RuNi$_{7}$Si$_{4}$ [P$\bar{3}$m1], at 5 GPa
functional: PET-OMAD-S (machine-learned potential)
volume: 10.7 Å^3/atom

CdSnHg$_{2}$S$_{4}$ [Pmmm]
functional: PET-MAD-S 1.6 (machine-learned potential)
volume: 21.6 Å^3/atom

KNi$_{2}$P$_{4}$ [Fddd]
functional: PBE
a: 5.219 Å
b-axis lattice constant: 9.619 Å
lattice parameter c: 19.03 Å

Tl2SbBi [P4/mmm], +2% uniaxial strain along [001]
functional: PBEsol
average lateral strain: -0.661 %

Ga3AlO6 [Cm], +2% uniaxial strain along [010], other dimensions held
functional: LDA
hole eff. mass (directional harmonic avg.): 4.913 m0

Ca$_{2}$SbVO$_{6}$ [P2$_{1}$/c]
functional: PBE
crystallographic density D$_{x}$: 4.797 g cm⁻³
⟨d$_{NN}$⟩: 2.082 Å
a: 7.899 Å
b-axis lattice constant: 5.476 Å
lattice parameter c: 5.583 Å
conventional unit cell angle β: 90.25 °

CsInOS [Pmm2], at 1.5 GPa
functional: MACE-MPA-0 (machine-learned potential)
volume: 27.1 Å^3/atom

LiNiPtO$_{4}$ [Pmc2$_{1}$]
functional: PBE+U
max. atomic spin moment m$_{s}$: 1.690 μ_B

Ga$_{2}$In$_{2}$PSb$_{3}$ [R3m]
functional: PBE
density of states within about 0.2 eV of the Fermi energy: 0.089 states/eV per atom

BaPO$_{3}$ [P2$_{1}$/c], -1.5% uniaxial strain along [100]
functional: PBEsol
a: 6.086 Å
b-axis lattice constant: 6.819 Å
lattice parameter c: 9.928 Å
crystallographic density D$_{x}$: 4.127 g cm⁻³
⟨d$_{NN}$⟩: 1.774 Å
minimum first-shell distance around Ba: 2.702 Å

Pb$_{3}$ZrSn$_{2}$O$_{9}$ [P4mm], on the lattice of Pb3ZrTi2O9
functional: PBEsol
remark: doubtful: the result may have an error that comes from the set-up or the analysis
avg. 1NN shell distance (Sn site): 1.995 Å

ilmenite CdSnO$_{3}$ [R$\bar{3}$], -1.5% biaxial strain in the (0001) plane
functional: PBEsol+D3
remark: doubtful
hole eff. mass (directional harmonic avg.): 2.184 m0

Ca$_{2}$ScNbO$_{6}$ [P4/mmm]
functional: r²SCAN
remark: doubtful: it includes the strain energy of another functional's geometry
ΔE$_{f}$: -3.29 eV atom⁻¹

ordered Mg$_{0.4}$Zn$_{0.6}$S [R3m], +3% biaxial strain in the (0001) plane
functional: PBEsol
lattice parameter c: 46.57 Å
crystallographic density D$_{x}$: 3.160 g cm⁻³
⟨d$_{NN}$⟩: 2.368 Å
minimum first-shell distance around Mg: 2.428 Å
maximum first-shell bond length around magnesium: 2.454 Å
strain perpendicular to the (0001) plane: -2.117 %

BiSbSe3, sheet
functional: PBE
E$_{vac}$ − E$_{VBM}$: 5.69 eV

HfSSe, nanosheet
functional: LDA
remark: doubtful
E$_{vac}$ − E$_{VBM}$: 5.78 eV

NiTiO3 [R3c], +2% biaxial strain in the (0001) plane
functional: PBE+U
max. atomic spin moment m$_{s}$: 1.710 μ_B
experiment: unstrained NiTiO3 (trigonal, R-3): ordered moment 2.2 μB (for Ni, 4.2 K)

MgCd3Se4 [Amm2], -3% uniaxial strain along [100]
functional: revPBE
electron band mass: 0.10 m0

Ba3SrTa2O9 [P-3m1], -4.5% biaxial strain in the (0001) plane
functional: PBE
theoretical minimum direct band gap: 3.401 eV

CuAlTe$_{2}$ [R$\bar{3}$m]
functional: PBE
ΔE$_{f}$: -0.15 eV atom⁻¹

ordered Sn$_{0.5}$Ge$_{0.5}$ [P6$_{3}$/mmc]
functional: WC
bulk modulus B$_{0}$: 54 GPa

Si$_{7}$C [Amm2], -2.4% biaxial strain in the (001) plane
functional: MS2
theoretical energy band gap: 0.00 eV

CaCu5-type LaCo$_{5}$ [P6/mmm], +0.75% biaxial strain in the (0001) plane
functional: PBE
density of states within about 0.2 eV of the Fermi energy: 1.701 states/eV per atom
near-E$_{F}$ spin polarization: -81.23 %
max. atomic spin moment m$_{s}$: 1.516 μ_B
energy difference ΔE with respect to the unstrained lattice: 0.813 meV per atom
mean in-plane normal stress in the tension-positive convention: 1.070 GPa
experiment: unstrained LaCo5 (P6/mmm): ordered moment 1.6 μB (for Co, 293 K, time-of-flight neutron powder diffraction)

ordered Hf$_{0.75}$Zr$_{0.25}$S$_{2}$ [P$\bar{4}$m2]
functional: PBE
ΔE$_{f}$: -1.31 eV atom⁻¹

W$_{4}$S$_{3}$Se$_{4}$Te [P3m1]
functional: rev-vdW-DF2
volume: 20.1 Å^3/atom

YSc$_{3}$In$_{3}$N$_{7}$ [I4mm], +5.4% shear strain between [110] and [001]
functional: PBE
energy difference ΔE with respect to the unstrained lattice: 14.68 meV per atom
τ: 6.877 GPa

WMo$_{3}$S$_{5}$Se$_{3}$ [Pm], +2% uniaxial strain along [010]
functional: r2SCAN+rVV10
theoretical minimum direct band gap: 1.436 eV

ZrNCl, nanosheet, +1.2% biaxial strain in its plane
functional: LDA (VWN)
theoretical minimum direct band gap: 1.663 eV

Ba$_{2}$OI$_{2}$ [Cmmm], +1% uniaxial strain along [010]
functional: HSE06@PBE
theoretical minimum direct band gap: 3.579 eV

Th$_{2}$Pd [I4/mcm]
functional: r²SCAN
remark: without LO-TO splitting
ω$_{max}$(Γ): 134 cm^-1

α-MgH$_{2}$ [P4$_{2}$/mnm], at 16 GPa
functional: vdW-DF-C09
electron band mass: 0.60 m0

NbSnSe3Te [P3m1]
functional: LDA
density of states within about 0.2 eV of the Fermi energy: 0.555 states/eV per atom